Simulation summary

| crystal | space group | system | method | remark | result | experiment |
|---|---|---|---|---|---|---|
| AgSn2 | No. 139 | neutral tin-on-silver antisite defect, 27-atom simulation cell | HSE06 | - | DOS within ~0.4 eV of EF 0.358 states/eV per atom | - |
| TiSTe | No. 166 | 2D form, 1 ML | r2SCAN+D3(BJ) | doubtful | workfunction 4.71 eV | - |
| BaMgZnGa2 | No. 119 | - | r2SCAN | - | DOS within ~0.2 eV of EF 0.410 states/eV per atom | - |
| TiAgIn | No. 194 | (11-20) facet, thickness t = 9.3 Å | HSE12s | - | workfunction 4.49 eV | - |
| chalcopyrite CuBS2 | - | arsenic at the boron position, sublattice concentration 1/10 | vdW-DF3-opt1 | - | theoretical widest DOS gap near the Fermi level EF 1.094 eV; theoretical highest occupied to lowest unoccupied eigenvalue gap 1.094 eV | undoped CuBS2 (I-42d): band gap = 3.61 eV (powder, UV-Vis diffuse reflectance) |
| InB2P2As | No. 156 | (11-20) facet, thickness t = 5.2 Å | PBEsol | - | DOS within ~0.2 eV of EF 0.207 states/eV per atom | - |
| Ag2Cu3In | No. 156 | magnesium at the silver position (site 3 of 4), sublattice concentration 1/16 | PBEsol | - | unit cell dimension a 2.862 Å; unit cell dimension c 25.77 Å; avg. dopant–NN distance (12 neighbors) 2.842 Å; relative change in volume per atom 0.299 % | - |
| LiCu2SbSe4 | No. 121 | magnesium at the antimony position, sublattice concentration 1/4 | PET-OMat-S (machine-learned potential) | - | ΔE_sub -0.88 eV | - |
| BaWN3 | No. 12 | (010) facet, thickness t = 5.8 Å | HSE06 | - | theoretical band-gap energy 1.39 eV | - |
| Pd4GaAl3 | No. 146 | neutral nitrogen interstitial defect, 32-atom simulation cell, with respect to the elemental phases | r2SCAN+SOC | doubtful: it includes the strain energy of another functional's geometry | formation energy 1.99 eV | - |
| Ba3NiO5 | No. 140 | nitrogen at the oxygen position (next to 6 Ba), sublattice concentration 1/20 | r2SCAN+rVV10 | - | DOS within ~0.4 eV of EF 0.384 states/eV per atom; spin polarization P close to the Fermi level -50.35 %; total magnetization of the cell 12.97 μB; highest spin magnetic moment among all atomic sites 1.957 μB | - |
| LaNbMnGe2 | No. 119 | (100) facet, thickness t = 8.1 Å | BEEF-vdW | - | net spin moment 0.37 μB/atom | - |
| Ca6NiAs2 | No. 189 | neutral arsenic vacancy, 27-atom simulation cell, with respect to the elemental phases | r2SCAN | - | formation energy 3.72 eV | - |
| Ti2GaN MAX phase | - | tin at the gallium position, sublattice concentration 1/8 | r2SCAN | - | DOS within ~0.4 eV of EF 0.429 states/eV per atom | - |
| CaPdCuGa | No. 160 | (11-20) facet, thickness t = 12.8 Å | HSE06 | - | theoretical band-gap energy 0.00 eV | - |
| Ba4Bi2O | No. 107 | (100) facet, thickness t = 10.4 Å | PBEsol | doubtful: the cells may differ in a second way, such as a distortion that only some of them made, so their differences needn't come from the stated change | theoretical minimum direct energy gap 0.343 eV | - |